Calculated properties

compound & symmetry & case & functional & remark & calculated smallest direct gap [eV] & expt. \\
\hline
GaSc3O6 & R3 & -2% biaxial strain in the (0001) plane & HSE & - & 6.378 & - \\
InGa4AlP6 & R3 & +2% biaxial strain in the (0001) plane & GW (G0W0@PBEsol) & - & 1.687 & - \\
BiSbTe₃ & - & sheet, strained -0.5% along both in-plane axes & GGA-PBE & - & 1.077 & - \\
CdTe₂Zn & R3m, rhombohedral & biaxial ε_∥ = -3%, (0001) plane & HSE06@PBE & - & 1.544 & - \\
Hf₂O₈SnZr & Pmm2, orthorhombic & - & RPBE & - & 2.641 & - \\
AlAs₆GaIn₄ & P3m1, trigonal & - & HSE03 & - & 0.411 & - \\
Pb2SSe & Pmm2 & - & HSE & doubtful: the step to a band edge, which was taken from another method's bands, may not hold here & 0.987 & PbS0.5Se0.5 (alloy, Fm-3m): band gap 0.33 eV (300 K) \\
AlGaInP₃ & P3m1, trigonal & - & HSE & - & 2.026 & - \\
wurtzite GaN & P6₃mc, hexagonal & - & r2SCANh & - & 3.071 & band gap 3.3 eV (wurtzite) \\
HNaS & R3m, rhombohedral & - & PBE0@PBE & - & 5.174 & - \\
GeO₈SiSn₂ & I-4, tetragonal & - & GGA-PBEsol & - & 1.793 & - \\
BInNP & P3m1, trigonal & lattice fixed to that of GaBNP & PBE+SOC & - & 0.270 & - \\
Hf2PbSiO8 & I-4m2 & - & GGA-PBEsol & - & 2.187 & - \\
O₈STe₃Y₈ & P4/mmm, tetragonal & external pressure of 2 GPa & PBE0@PBE & - & 3.379 & - \\
Cd₃SeTe₂ & Cm, monoclinic & +1% axial strain in the [001] direction & PBE0@PBE & - & 1.944 & - \\
GaAl3B2N6 & P3m1 & - & HSE06@PBE & - & 5.007 & - \\